Computed values

| Compound | Space group | System | Method | Remark | Result | experiment |
|---|---|---|---|---|---|---|
| CuNiCo | I4mm, #107 | uniaxial strain ∥ [110]: +1% | DFT (PBEsol) | - | ⟨ε_⊥⟩ -0.367 % | - |
| SnOSe | P213 | - | r2SCAN meta-GGA | doubtful: the gap is so narrow that the bands may be crossed or inverted | computed band gap E_g 0.1 eV | - |
| SnHfS3O | Cm, #8 | uniaxial strain ∥ [010]: +2.4% | DFT (PBE) | - | mean atomic volume 22 Å³ per atom | - |
| Ge2Ga2Te5 | Cm, #8 | - | PET-OMat-S (machine-learned potential) | - | mean atomic volume 29 Å³ per atom | - |
| tetragonal ZrSrO3 | I4/mcm, #140 | - | DFT (PBEsol) | - | computed direct band gap 3.687 eV | - |
| TaNbN2 | Pm | - | PET-OMAD-S (machine-learned potential) | - | bulk elastic modulus 306 GPa | - |
| Pd6Ge2Si | P-6, #174 | +1% (0001) biaxial strain | SCAN | - | density of states N(E) averaged over approximately E_F ± 0.2 eV 0.205 states/eV per atom | - |
| Ru4Rh | R-3m, #166 | lattice parameters set to RhCo4 values | WC | - | density of states N(E) averaged over approximately E_F ± 0.2 eV 0.827 states/eV per atom | - |
| GaAgOTe | R3m, #160 | lattice parameters set to AgGaOSe values | DFT (PBEsol) | - | ⟨d_NN⟩ 2.344 angstrom; average Te-site bond length (6 nearest neighbors) 2.792 angstrom | - |
| ordered HgSe0.5Te0.5 | R3m, #160 | lattice parameters set to Cd2SeTe values | DFT (PBEsol) | without LO-TO splitting | highest optical phonon frequency at Γ 166 cm⁻¹ | - |
| wurtzite AlN | P63mc | +1.5% biaxial strain in the (0001) plane | LAK | - | total energy per atom referenced to zero strain 7.028 meV per atom; half-trace of the in-plane stress tensor (compression negative) 7.077 GPa | - |
| ordered Cd0.5Zn0.5S | Pm, #6 | - | DFT (PBEsol) | - | mean atomic volume 22 Å³ per atom | - |
| PtNb3Si4 | Pm, #6 | - | vdW-DF | - | density of states N(E) averaged over approximately E_F ± 0.2 eV 0.489 states/eV per atom | - |
| AuLi2Ge | F-43m, #216 | - | DFT (PBEsol) | - | min. optical phonon freq. at Γ (imag. as negative) 128.3 cm⁻¹ | - |
| InAgRbCsCl6 | F-43m, #216 | - | PET-MAD-S 1.6 (machine-learned potential) | - | mean atomic volume 29 Å³ per atom | - |
| wurtzite BeTe | - | +0.75% (0001) biaxial strain | vdW-DF-cx | - | total energy per atom referenced to zero strain 1.772 meV per atom; half-trace of the in-plane stress tensor (compression negative) 1.692 GPa | - |
| Sn2GeGa | Cm | on the lattice of Sn2GeSi | DFT (PBE) | - | density of states N(E) averaged over approximately E_F ± 0.2 eV 0.430 states/eV per atom; mean Fermi velocity ⟨v_F⟩ 9.707 10⁵ m/s | - |
| TiHf4CN4 | R3m, #160 | - | SevenNet-l3i5 (machine-learned potential) | - | shear modulus (VRH average) 127.2 GPa; VRH-averaged elastic modulus E 324.8 GPa; C11 406.6 GPa; C12 161.2 GPa; C13 167.7 GPa; C33 381.8 GPa | TiHf4CN4 (alloy, Fm-3m): Young's modulus = 410 GPa (sound velocity) |
| Li2PbTiSe4 | Pmm2 | - | DFT (PBEsol) | - | lattice parameter along the a axis 3.794 angstrom; b lattice parameter 5.277 angstrom; lattice constant c 8.724 angstrom; volumetric mass density 5.560 g/cc; ⟨d_NN⟩ 2.630 angstrom | - |
| TiGeO4 | P-42_1m, #113 | - | DFT (PBEsol) | - | mean atomic volume 10 Å³ per atom | - |
| NiAs-type PtSb | - | initially P63/mmc | DFT-LDA | - | density of states N(E) averaged over approximately E_F ± 0.2 eV 0.465 states/eV per atom; mean Fermi velocity ⟨v_F⟩ 7.914 10⁵ m/s | - |
| ordered Ba0.5Sr0.5TiO3 | Fm-3m, #225 | uniaxial strain ∥ [001]: +0.8% | DFT (PBE) | - | mean atomic volume 13 Å³ per atom | - |
| ordered InAs0.25P0.75 | Cc, #9 | - | GFN1-xTB (tight binding) | - | mean atomic volume 27 Å³ per atom | - |
| YAlN2 | P3m1 | - | SevenNet-l3i5+D3(BJ) (machine-learned potential) | - | C44 24.76 GPa; polycrystalline Poisson's ratio ν (Hill average) 0.366; speed of sound (longitudinal, polycrystalline) 6.765 km/s; polycrystalline shear wave velocity 3.107 km/s; Debye temperature Θ_D from the average sound velocity 430.2 K | - |